Relaxed structures from a DFT study of interstitial Si in SnO (P4/nmm)

They can include metastable forms and reference structures, such as a clean host or a free molecule. Learned potentials proposed many of the starting structures, and made any amorphous part.

A periodic cell (O24SiSn24, charge +2), relaxed in r2SCAN+rVV10:
49
Lattice="7.5891 -3.7946 4.7668 3.7946 7.5891 -4.7668 -3.7946 7.5891 4.7668" pbc="T T T"
Sn 4.8 8.547 -2.29
Sn 2.983 2.946 -1.395
Sn 2.892 6.669 -0.979
Sn 2.907 10.397 -0.969
Sn 6.578 6.623 -0.933
O 1.011 2.675 -0.416
O 4.726 2.817 -0.083
O 2.845 4.686 -0.068
Si 1.013 0.969 -0.013
O 0.981 6.621 0.05
O 0.973 10.442 0.041
O 6.627 4.708 0.12
O 2.833 8.539 0.236
O 4.711 6.557 0.28
O 6.694 8.477 0.275
O 4.751 10.495 0.267
Sn 4.746 0.964 1.053
Sn 0.98 4.668 1.074
Sn 8.633 4.724 1.084
Sn 0.958 12.409 1.054
Sn 4.703 4.62 1.243
Sn 0.923 8.534 1.238
Sn 4.734 8.51 1.37
Sn 6.578 -0.858 3.391
Sn -0.796 6.558 3.393
Sn 6.606 10.397 3.366
Sn 6.684 2.839 3.604
Sn 6.706 6.615 3.581
Sn 2.916 6.656 3.608
Sn 2.858 10.465 3.592
Sn 2.841 2.802 3.854
O 6.866 -2.815 4.41
O -2.796 6.848 4.366
O -1.059 8.545 4.377
O 6.728 8.606 4.613
O 4.831 10.512 4.642
O 4.8 -0.999 4.702
O 6.723 0.885 4.69
O 6.677 4.721 4.732
O -0.934 4.798 4.713
O 0.972 6.691 4.689
O 4.825 6.679 4.749
O 4.798 2.787 4.805
O 2.89 4.767 4.803
O 2.912 8.592 4.761
Sn 4.84 8.608 5.843
Sn 4.813 4.771 5.889
Sn 4.871 0.88 5.968
Sn 0.944 4.854 5.972

A periodic cell (O50SiSn50, charge +2), relaxed in r2SCAN+rVV10:
101
Lattice="0 -11.3837 4.7668 -7.5891 3.7946 9.5336 -11.3837 3.7946 -4.7668" pbc="T T T"
Sn -12.315 -0.91 -1.15
Sn -8.568 -0.902 -1.143
Sn -12.287 2.876 -0.904
Sn -8.572 2.885 -0.89
O -10.445 -4.912 -0.407
O -12.291 -2.898 -0.121
O -8.588 -2.883 -0.101
O -2.822 -0.913 -0.128
Si -10.441 -6.617 0.002
O -4.75 -2.823 0.016
O -10.443 -0.963 0.05
O -6.692 -0.976 0.017
O -4.766 0.933 0.023
O -12.32 0.943 0.073
O -8.554 0.947 0.094
O -14.227 2.832 0.063
O -10.436 2.81 0.311
Sn -2.813 0.937 1.04
Sn -6.661 -6.598 1.061
Sn -10.441 -2.907 1.052
Sn -6.687 -2.889 1.122
Sn -2.8 -2.783 1.103
Sn -14.233 0.907 1.205
Sn -6.628 0.905 1.216
Sn -10.44 0.874 1.301
Sn -14.299 4.712 1.269
Sn -10.429 -6.627 2.494
Sn -1.044 -8.46 3.351
Sn -4.798 -8.547 3.622
Sn -12.34 -0.97 3.628
Sn -8.537 -0.98 3.644
Sn -4.725 -0.972 3.638
Sn -16.128 2.837 3.604
Sn -8.551 2.833 3.617
Sn -12.358 2.877 3.631
Sn -4.728 -4.767 3.654
Sn -12.294 -4.787 3.876
Sn -8.559 -4.786 3.886
O -0.782 -10.423 4.389
O -18.022 6.854 4.38
O -2.817 -8.598 4.648
O -12.357 0.955 4.737
O -6.628 2.83 4.722
O -16.169 4.821 4.667
O -4.697 -6.676 4.799
O -14.225 -4.771 4.833
O -6.61 -4.774 4.845
O -2.804 -4.783 4.788
O -12.333 -2.856 4.839
O -4.718 -2.872 4.794
O -14.222 -0.953 4.781
O -10.447 -0.958 4.771
O -6.624 -0.97 4.78
O -16.113 0.947 4.751
O -8.545 0.929 4.764
O -4.738 0.923 4.772
O -14.262 2.898 4.785
O -10.458 2.857 4.771
O -12.367 4.795 4.791
O -6.638 -8.54 4.864
O -8.53 -2.853 4.862
O -12.355 -6.652 5.071
O -8.5 -6.642 5.094
O -10.433 -4.71 5.08
Sn -18.013 4.793 5.831
Sn -2.774 -6.711 5.884
Sn -14.262 -2.83 5.941
Sn -6.643 0.948 5.906
Sn -14.226 0.969 5.911
Sn -10.46 0.953 5.898
Sn -14.283 4.816 5.887
Sn -10.439 -2.768 6.047
Sn -6.601 -2.832 5.976
Sn -6.544 -6.652 6.06
Sn -10.434 -6.644 6.205
Sn -16.04 -0.853 8.135
Sn -8.614 2.772 8.135
Sn -16.04 -4.786 8.159
Sn -12.293 -0.911 8.35
Sn -4.707 -8.576 8.376
Sn -12.299 -4.704 8.391
Sn -8.539 -4.731 8.385
Sn -4.715 -4.744 8.367
Sn -8.501 -0.951 8.363
Sn -12.393 2.847 8.358
O -16.301 -2.811 9.185
O -14.263 -0.956 9.426
O -8.478 1.021 9.441
O -4.726 -6.662 9.491
O -8.54 -6.641 9.52
O -14.263 -4.659 9.456
O -6.623 -4.746 9.499
O -12.317 -2.791 9.55
O -8.516 -2.83 9.525
O -10.39 -0.884 9.512
O -10.428 -4.711 9.553
O -6.62 -0.927 9.569
Sn -6.631 -6.654 10.616
Sn -10.442 -6.623 10.676
Sn -6.62 -2.852 10.672
Sn -10.414 -2.798 10.677

A periodic cell (O24SiSn24, charge +2), relaxed in HSE06:
49
Lattice="7.5891 -3.7946 4.7668 3.7946 7.5891 -4.7668 -3.7946 7.5891 4.7668" pbc="T T T"
Sn 2.978 2.942 -1.378
Sn 2.886 6.665 -0.972
Sn 2.899 10.401 -0.956
Sn 6.583 6.619 -0.918
O 1.011 2.671 -0.422
O 4.729 2.815 -0.085
O 2.839 4.689 -0.069
Si 1.014 0.972 -0.03
O 0.973 10.443 0.046
O 6.629 4.709 0.122
O 0.983 6.619 0.053
O 2.827 8.538 0.224
O 4.707 6.553 0.269
O 6.698 8.479 0.264
O 4.75 10.498 0.257
Sn 4.761 0.963 1.045
Sn 0.951 12.4 1.049
Sn 0.981 4.677 1.073
Sn 8.622 4.723 1.085
Sn 4.698 4.621 1.224
Sn 0.92 8.532 1.22
Sn 4.734 8.51 1.336
Sn 1.012 0.964 2.464
Sn 6.584 -0.861 3.409
Sn -0.802 6.567 3.408
Sn 6.611 10.399 3.383
Sn 6.682 2.832 3.626
Sn 6.704 6.617 3.599
Sn 2.919 6.652 3.626
Sn 2.867 10.466 3.61
Sn 2.849 2.815 3.871
O 6.875 -2.815 4.399
O -2.795 6.855 4.361
O -1.066 8.549 4.367
O 6.728 8.604 4.615
O 4.799 -1.009 4.704
O 6.726 0.883 4.698
O 6.675 4.72 4.728
O -0.942 4.797 4.71
O 0.972 6.695 4.689
O 4.836 10.513 4.651
O 4.796 2.79 4.812
O 2.893 4.767 4.812
O 4.826 6.677 4.753
O 2.917 8.592 4.763
Sn 4.844 8.603 5.833
Sn 4.82 4.774 5.884
Sn 4.867 0.877 5.954
Sn 0.937 4.851 5.956

A periodic cell (O24SiSn24, charge +2), relaxed in DD-RSH-CAM with forces of up to 0.11 eV/Å left:
49
Lattice="7.5891 -3.7946 4.7668 3.7946 7.5891 -4.7668 -3.7946 7.5891 4.7668" pbc="T T T"
Sn 2.972 2.938 -1.355
Sn 2.881 6.66 -0.954
Sn 6.59 6.619 -0.903
Sn 2.895 10.404 -0.938
O 1.01 2.658 -0.421
O 4.73 2.814 -0.087
O 2.835 4.688 -0.065
Si 1.013 0.971 -0.041
O 0.973 10.444 0.045
O 6.631 4.71 0.113
O 0.982 6.618 0.053
O 2.821 8.537 0.221
O 4.708 6.548 0.259
O 6.706 8.479 0.26
O 4.749 10.505 0.251
Sn 4.769 0.962 1.029
Sn 0.95 12.394 1.038
Sn 0.977 4.683 1.061
Sn 8.617 4.72 1.07
Sn 4.703 4.624 1.203
Sn 0.919 8.533 1.205
Sn 4.735 8.509 1.307
Sn 1.012 0.966 2.472
Sn 6.586 -0.867 3.43
Sn -0.807 6.571 3.429
Sn 6.614 10.4 3.404
Sn 6.681 2.835 3.644
Sn 2.919 6.649 3.639
Sn 6.704 6.617 3.615
Sn 2.868 10.464 3.622
Sn 2.854 2.819 3.892
O 6.887 -2.817 4.396
O -2.796 6.867 4.359
O -1.08 8.549 4.368
O 6.728 8.604 4.618
O 4.801 -1.011 4.707
O 6.726 0.883 4.696
O 6.674 4.722 4.732
O -0.945 4.797 4.711
O 0.972 6.696 4.687
O 4.826 6.677 4.749
O 4.836 10.512 4.651
O 4.797 2.793 4.815
O 2.896 4.767 4.814
O 2.917 8.591 4.755
Sn 4.84 8.6 5.815
Sn 4.868 0.88 5.938
Sn 4.82 4.778 5.868
Sn 0.938 4.85 5.938
